MgSn2TeO6 in Fm-3m, cubic by TPSS -> formation energy from the elements -1.44 eV/atom
LuInGa2O6 in P-3m1, trigonal by DFT (PBEsol) -> ρ_calc 7.490 g/cm^3, mean nearest-neighbour distance 1.988 Å, unit-cell parameter a 3.372 Å, lattice constant c 11.82 Å, mean distance between the indium site and the 6 closest atoms 2.202 Å
InGaP2 in P3m1, trigonal by DFT-LDA -> B_0 78 GPa
KZnP in P63/mmc, hexagonal, (0001) in-plane biaxial strain of +2% by DFT (PBE) -> lowest zone-center optical phonon frequency (negative if imaginary) 55.35 cm^-1
Pt3CoAl4 in R3, rhombohedral by DFT-LDA -> near-Fermi-level density of states (DOS, window half-width ≈ 0.2 eV) 0.583 states/eV per atom
TaMoCo4Ni2 in Amm2, orthorhombic by DFT-LDA -> near-Fermi-level density of states (DOS, window half-width ≈ 0.2 eV) 0.868 states/eV per atom, spin polarization around the Fermi energy -21.56 %, largest single-site spin moment (m_max) 0.149 μ_B
SrLa2ZrO6 in P21/c, monoclinic by SevenNet-0+D3(BJ) (machine-learned potential) -> B_0 95 GPa
KSnSb in P63mc, hexagonal by HSE06@PBE -> theoretical VBM–CBM gap 0.52 eV; vs experiment: optical gap = 0.54 eV (from a Tauc plot for an indirect gap, at an unstated temperature, by diffuse reflectance)